Calculated properties

formula  space group  system  functional  remark  result  experiment
InGa6P7  R3m, No. 160  (0001) plane strained biaxially by +2%  HSE06  -  lowest optical phonon frequency at Γ (imaginary shown as negative) 42.89 1/cm  -
Te  P3121  +1.5% shear strain between [0001] and [1-100]  PBEsol  doubtful: it relaxed to a cell whose proportions differ from the given one's by over 8%  lowest optical phonon frequency at Γ (imaginary shown as negative) 81.33 1/cm  -
zinc-blende CdS  F-43m  +1.5% uniaxial strain along [111]  HSE06  -  calculated minimum direct energy gap 2.081 eV  unstrained CdS (zincblende, F-43m): band gap = 2.4 eV (300 K, direct)
Ca4Al3CoO10  C2, No. 5  -  HSE06  -  net magnetic moment μ 0.11 μ_B/atom  -
B1 InP  -  (110) plane strained biaxially by +0.5%  r2SCAN  -  volume 20.9 Å³ per atom  unstrained InP (F-43m): volume = 25.27 Å³/atom (diffraction)
PdAuZn  I4mm, No. 107  -  r2SCAN+rVV10  -  volume 15.0 Å³ per atom  -
NbV3Ni4  I4mm, No. 107  -  LDA  doubtful: it includes the strain energy of another functional's geometry  excess enthalpy over a mechanical mixture of P4/nmm NbNi and P4/nmm VNi 25.20 meV atom⁻¹  -
Sc5In3N8  R-3m  -  HSE06  -  calculated minimum direct energy gap 3.017 eV; orientationally averaged effective hole mass (harmonic average) 0.405 mₑ  -